Calculations on Ni2CuAl in P4/mmm with EAM (force field) (remark: doubtful: it relaxed to a cell whose proportions differ from the given one's by over 8%; without LO-TO splitting) yield a highest zone-center phonon frequency of 319 cm⁻¹. With DFT-r2SCAN, we obtain for Ni2SiO4 in Fd-3m, No. 227 ((110) in-plane biaxial strain of +1.6%) (remark: without LO-TO splitting) a highest zone-center phonon frequency of 818 cm⁻¹. Experimentally, unstrained Ni2SiO4 (spinel, Fd-3m) has a highest zone-centre phonon of 849 cm⁻¹ (Raman). Calculations on cubic perovskite BaMoO3 in Pm-3m (-1% uniaxial strain along [001]) with DFT-PBEsol (remark: without LO-TO splitting) yield a highest zone-center phonon frequency of 591 cm⁻¹. With PET-OMAD-S+D3(BJ) (machine-learned potential), we obtain for AgHg2GaTe4 in I-42m (-1.2% biaxial strain in the (001) plane) (remark: without LO-TO splitting) a highest zone-center phonon frequency of 206 cm⁻¹. With r2SCAN+D3(BJ), we obtain for AsTeS2 in P1, No. 1 (remark: without LO-TO splitting) a highest zone-center phonon frequency of 374 cm⁻¹. Calculations on MgWRh2 in P4/mmm, No. 123 ((100) in-plane biaxial strain of +3%) with DFT-HSE06 (remark: without LO-TO splitting) yield a highest zone-center phonon frequency of 248 cm⁻¹. Calculations on ScRhTe in F-43m, No. 216 ((001) in-plane biaxial strain of +0.75%) with DFT-HSE06 (remark: without LO-TO splitting) yield a highest zone-center phonon frequency of 230 cm⁻¹. With PET-OMAD-S (machine-learned potential), we obtain for CaMgSi in P4/nmm, No. 129 (remark: without LO-TO splitting) a highest zone-center phonon frequency of 310 cm⁻¹. With DFT-PBEsol, we obtain for In4P2BiSb in P-4m2, No. 115 (remark: without LO-TO splitting) a highest zone-center phonon frequency of 286 cm⁻¹. Calculations on Sr3Ga3Ge2SbO14 in P321, No. 150 with DFT-PBEsol (remark: without LO-TO splitting) yield a highest zone-center phonon frequency of 802 cm⁻¹. With PET-MAD-S 1.6 (machine-learned potential), we obtain for TaP in I41md (-3.6% uniaxial strain along [001], other dimensions held) (remark: without LO-TO splitting) a highest zone-center phonon frequency of 414 cm⁻¹. In experiments on unstrained TaP (I41md), the highest zone-centre phonon is 411 cm⁻¹ (single crystal, Raman at room temperature). With DFT-r2SCAN, we obtain for Co2NbSi2 in I4/mmm, No. 139 ((100)-plane biaxial strain: +2.4%, cell clamped out of plane) (remark: without LO-TO splitting) a highest zone-center phonon frequency of 507 cm⁻¹. Calculations on Zn2Cd2Se3Te in Pm, No. 6 with PET-OMat-S (machine-learned potential) (remark: without LO-TO splitting) yield a highest zone-center phonon frequency of 190 cm⁻¹. With DFT-r2SCAN, we obtain for hexagonal perovskite Ba5Nb4O15 (remark: without LO-TO splitting) a highest zone-center phonon frequency of 849 cm⁻¹. Calculations on SnBr2I2 in C2/c, No. 15 (pressurized to 4.5 GPa) with r2SCAN+D3(BJ) (remark: without LO-TO splitting) yield a highest zone-center phonon frequency of 272 cm⁻¹. With DFT-PBEsol, we obtain for BiCuO4 in Cmmm (+1% biaxial strain in the (001) plane) (remark: without LO-TO splitting) a highest zone-center phonon frequency of 570 cm⁻¹. With DFT-PBEsol, we obtain for CuAlCl4 in I-4, No. 82 (remark: without LO-TO splitting) a highest zone-center phonon frequency of 468 cm⁻¹. With PET-OMat-S (machine-learned potential), we obtain for RuRhGa2 in P4/mmm, No. 123 (remark: without LO-TO splitting) a highest zone-center phonon frequency of 244 cm⁻¹. Calculations on AgCd2GaSe4 in Pmn21, No. 31 (lattice parameters set to AgCd2GaS4 values) with DFT-r2SCAN (remark: without LO-TO splitting) yield a highest zone-center phonon frequency of 296 cm⁻¹. Calculations on LaFBrI in R3m, No. 160 with rVV10 (remark: without LO-TO splitting) yield a highest zone-center phonon frequency of 282 cm⁻¹. With DFT-PBEsol, we obtain for MnPd2 in C2/m, No. 12 (remark: not the ground state; without LO-TO splitting) a highest zone-center phonon frequency of 229 cm⁻¹. Calculations on W2MoPt in P4/mmm, No. 123 with PET-OMAD-S (machine-learned potential) (remark: without LO-TO splitting) yield a highest zone-center phonon frequency of 213 cm⁻¹. Calculations on Mg2Zn4SeTe5 in P3m1 with PET-OMAD-S (machine-learned potential) (remark: without LO-TO splitting) yield a highest zone-center phonon frequency of 292 cm⁻¹. With HSE12s, we obtain for YAg2Ga2 in I4/mmm, No. 139 (remark: without LO-TO splitting) a highest zone-center phonon frequency of 247 cm⁻¹.